Computed values

We ran SG4 on monoclinic In2Mg (C2/m) and found that its calculated band-gap energy is 0.00 eV. We ran PBEsol+D3 on trigonal RbPbTlBr6 (P312) (+1.5% biaxial (11-20) strain at constant perpendicular cell length) (remark: doubtful: it relaxed to a cell whose proportions differ from the given one's by over 8%) and found that its calculated band-gap energy is 0.88 eV. When tetragonal RaAuSF (P4/nmm) is calculated with GGA-PBEsol, the calculated band-gap energy is 0.32 eV. When orthorhombic ordered Ga0.75Al0.25Sb0.5As0.5 (Amm2) is calculated with evGW@r2SCAN, the calculated band-gap energy is 0.92 eV. When tetragonal LaNi2P2 (I4/mmm) (biaxial ε_∥ = +1%, (001) plane) is calculated with GGA-PBEsol, the calculated band-gap energy is 0.00 eV. As measured, unstrained LaNi2P2 (I4/mmm) has a band gap of 0 eV (metallic, no gap). When CsInS2 (R-3m) is calculated with HSE, the calculated band-gap energy is 2.84 eV. When monoclinic KTlLi4Nb2S8 (Pm) is calculated with PBE0, the calculated band-gap energy is 4.14 eV. We ran M06-SX on hexagonal YInCu2O4 (P-6m2) ((2,2) superlattice) and found that its calculated band-gap energy is 2.22 eV. When tetragonal W2IrPt (P4/mmm) is calculated with HSE, the calculated band-gap energy is 0.00 eV. When monoclinic ordered MgSiP0.5Sb0.5As (C2) is calculated with HSE, the calculated band-gap energy is 1.57 eV. When cubic Mn2CoGa (F-43m) (biaxial ε_∥ = +3.6%, (001) plane) is calculated with AM05, the calculated band-gap energy is 0.00 eV. Experiment gives unstrained Mn2CoGa (F-43m) a band gap of 0 eV (metallic, no gap). We ran optB88-vdW on tetragonal AgIn3Sb2Te2 (P-4m2) (+3% biaxial (001) strain at constant perpendicular cell length) and found that its calculated band-gap energy is 0.00 eV. We ran r2SCAN+SOC on trigonal Ag3CuAl2 (P3m1) and found that its calculated band-gap energy is 0.00 eV. We ran HSE06+D3(BJ) on Hg3GeSe4 (C2) and found that its calculated band-gap energy is 2.13 eV. When cubic Zn4OTe3 (P-43m) (biaxial ε_∥ = +3%, (001) plane) is calculated with r2SCAN+SOC, the calculated band-gap energy is 0.00 eV. We ran HSE on monoclinic CaMg5Se6 (C2/m) and found that its calculated band-gap energy is 3.03 eV. We ran ωB97X on tetragonal ordered AlP0.8As0.2 (I-4m2) (remark: doubtful: the k-mesh, or the interpolation on it, may be too coarse) and found that its calculated band-gap energy is 7.61 eV. We ran GGA-PBEsol on tetragonal NbPt4 (I4/m) and found that its calculated band-gap energy is 0.00 eV. We ran HISS on orthorhombic ZrPtAg2 (Cmcm) and found that its calculated band-gap energy is 0.00 eV. When tetragonal ordered HgS0.5Se0.25Te0.25 (I-42m) is calculated with r²SCAN, the calculated band-gap energy is 0.00 eV. We ran LDA on Al3NPAs (Imm2) (at 2.5 GPa) and found that its calculated band-gap energy is 0.52 eV. When cubic BeZn3Se4 (P-43m) is calculated with M08-HX, the calculated band-gap energy is 5.52 eV. When orthorhombic VMn2Cd (Cmmm) is calculated with r2SCAN+rVV10 (remark: doubtful), the calculated band-gap energy is 0.00 eV. We ran rSCAN on tetragonal Al2SiTe (I-42d) (strained +2.25% in shear between [001] and [100]) and found that its calculated band-gap energy is 1.20 eV. When anti-CdI2-type dititanium oxide (strained +3% in shear between [11-20] and [1-100]) is calculated with rVV10, the calculated band-gap energy is 0.00 eV. When tetragonal CsRbTe (P4/nmm) (biaxial ε_∥ = +1.5%, (001) plane) is calculated with WC, the calculated band-gap energy is 1.87 eV. When 2H-niobium disulfide (biaxial ε_∥ = -1.2%, (0001) plane) is calculated with LDA (VWN)+SOC, the calculated band-gap energy is 0.00 eV. In experiments on unstrained NbS2 (2H, P63/mmc), the band gap is 0 eV (a metal, no gap). We ran rev-vdW-DF2 on tetragonal Mg5PdIn (P4/mmm) and found that its calculated band-gap energy is 0.00 eV. When Lu3ScZn2In2 (I4mm) is calculated with HSE, the calculated band-gap energy is 0.00 eV. We ran evGW0@r2SCAN on tetragonal lithium scandate (I41/amd) and found that its calculated band-gap energy is 6.86 eV. We ran HSE on SnCSi (Imm2) (+1.2% biaxial strain in the (001) plane) and found that its calculated band-gap energy is 0.00 eV. When Mg2Zn3S4Se (R3m) (on the lattice of Mg2Cd3S4Se) is calculated with HSE, the calculated band-gap energy is 2.28 eV.